crystal  symmetry  system  theory  result  experimental value
B2Ga2Al3P7  R3m  -  GFN1-xTB (tight binding)  V/N 19.1 Å^3/atom  -
Co₃IrPt₈  C2/m  -  AM05  net magnetic moment μ 0.71 μB per atom  -
Zr₄Al₇B  P6̄m2  -  r²SCAN  V/N 17.2 Å^3/atom  -
Ta₃Sc₂Zn  P4/mmm  -  PET-OMat-S (machine-learned potential)  lowest optical phonon frequency at Γ (imaginary shown as negative) 48.00 cm-1  -
alpha-zinc diphosphide  P4₃2₁2  [001]–[100] shear strain: +3%  r²SCAN  static relative permittivity 10.0  unstrained ZnP2 (P21/c): static permittivity = 10.1 (along b)
BeCu₂  I4/mmm  -  PBEsol  resistivity–mean free path product in the basal plane 6.536 10⁻¹⁶ Ω m²; out-of-plane (c-axis) ρλ product 8.812 10⁻¹⁶ Ω m²; VRH Poisson's ratio 0.307; polycrystalline P-wave velocity 5.848 km/s; polycrystalline transverse sound velocity 3.084 km/s; elastic-constant Debye temperature T_D 475.5 K  -
SrRu₂O₆  P3̄1m  (0001)-plane biaxial strain: -4.5%  PBEsol  V/N 13.2 Å^3/atom  -
V2Sn  I4/mmm  +1% biaxial strain in the (100) plane  PET-OMat-S (machine-learned potential)  total energy per atom referenced to zero strain 2.145 meV/atom; avg. in-plane stress (+ = tension) 2.151 GPa  -
argutite (germanium oxide)  -  +1% strain applied along the [001] axis  PET-OMat-S (machine-learned potential)  V/N 9.8 Å^3/atom  unstrained GeO2 (P42/mnm): volume = 9.23 Å³/atom (diffraction)
ordered Ba₀.₅Sr₀.₅PdGaSn₂  Amm2  -  r²SCAN  V/N 24.8 Å^3/atom  -
TlHS  P1̄  -  B3LYP  calculated band gap E_g 1.37 eV  -
Zn2SeTe  R3m  +3% biaxial strain in the (0001) plane  SevenNet-0 (machine-learned potential)  V/N 27.5 Å^3/atom  -